DFT results

PdTl (Pm-3m) | r²SCAN | density 13.54 g/cm³ | cohesive energy 3.24 eV/atom | states at Fermi level 0.30 per eV per atom
tetragonal Ru2AlSi2 (P4/mmm, no. 123) | r²SCAN | density 6.79 g/cm³ | energy above competing phases 28 meV/atom | cohesive energy 5.78 eV/atom | states at Fermi level 0.35 per eV per atom
tetragonal NaNi2Si2 (I4/mmm, no. 139) | r²SCAN | density 4.50 g/cm³ | energy above competing phases 80 meV/atom | cohesive energy 4.24 eV/atom | states at Fermi level 0.50 per eV per atom
1.05-micron-thick Al3GaAs3P with 1E15/cm³ doping | VASP (mBJ) | breakdown voltage 56.0 V | field at which holes ionise 10⁴ times per cm 0.603 MV/cm
ZnTe:As (N_As = 10^17.45 cm⁻³, T_growth = 700 °C, anion share = 0.6) | VASP (PBEsol with hybrid band edges) | log10 of the holes per cm³ 17.36 | acceptor level 0.0495 eV | log10 of the compensating charge per cm³ 13.24 | supersaturation -0.306 eV
rhombohedral Sr5Al9 (R-3m, no. 166) | r²SCAN | volume 25 Å³/atom [expt.: volume = 25.47 Å³/atom (diffraction)]
TlCuSb2Se4 (R3m) | r²SCAN | magnetic moment 0.0 μB/atom
Si: silicon with 1 C and 2 H added, structure b7dc42 | Our DFT code (PBEsol) | energy from the start 1.48 eV
equimolar monolayer of CF3, fluorine and nitrogen on the silicon (111) surface under a strain of +3% | GGA-PBEsol | grafting energy 0.742 eV per site
hexagonal Os4B5 (P-6m2, no. 187) | r²SCAN | volume 10 Å³/atom
4H-SiC, doped with 10^20.48 cm⁻³ Al, grown at 2100 °C with anion share 0.9 and 10^−1 bar of hydrogen | Our DFT code (r2SCAN) (remark: hydrogen from H2 or its compound with the anion, whichever gives it the lower chemical potential) | log10 of the holes per cm³ 20.48 | log10 of the compensating charge per cm³ 16.75 | supersaturation -0.0679 eV
rhombohedral TlGaF6(01-12) (R-3, no. 148) | band alignment in G0W0 (on r2SCAN's bands) | ionisation energy by G0W0 12.83 eV | electron affinity by G0W0 at the most stable face 6.31 eV
SnS grown at 700 °C (anion share 0.9) with Tl at a doping level of 10^19.7 cm⁻³ | HSE (33% exact exchange) defect energies in mass action | log10 of the holes per cm³ 19.86 | log10 of the compensating charge per cm³ 16.72 | log10 of the solubility per cm³ 20.22 | supersaturation -0.193 eV
GaAs, doped with 10^18.1 cm⁻³ Be, grown at 675 °C with anion share 0.5 | VASP (PBEsol) | log10 of the holes per cm³ 18.08 | acceptor level 0.0202 eV | supersaturation -0.911 eV
monoclinic wolframite ScNbO4 | r2SCAN, with faces that a learned potential relaxed and DFT didn't | formation energy of a 5 nm particle, from slabs that a learned potential relaxed and DFT didn't -3.233 eV per atom
PdTh2N2 (I4/mmm) | r²SCAN | formation energy -1.5 eV/atom